Compound & Space group & System & Method & Result & lab value \\
\hline
TiSi2-type RuAl$_{2}$ & - & - & HSE06 hybrid DFT & theoretical bandgap 0.58 eV & band gap = 0.3 eV (polycrystal, 95% dense, Arrhenius fit of resistivity above 500 K) \\
HfCo$_{6}$Ge$_{4}$Si$_{2}$ & P$\bar{6}$m2, no. 187 & +2% biaxial strain in the (11-20) plane & r2SCAN meta-GGA & lattice parameter along the a axis 5.020 angstrom; c-axis length 7.734 angstrom; density 8.788 g/cm^3; avg. NN distance r$_{NN}$ 2.425 angstrom; shortest Si nearest-neighbour distance 2.385 angstrom; maximum first-shell bond length around silicon 2.424 angstrom & - \\
In$_{2}$Al$_{2}$AsSb$_{3}$ & Pmm2, no. 25 & - & DFT (PBEsol) & ΔE$_{f}$ -0.12 eV atom⁻¹ & - \\
half-Heusler LuNiSb & F-43m & - & DFT (PBEsol) & ΔE$_{f}$ -0.91 eV atom⁻¹ & - \\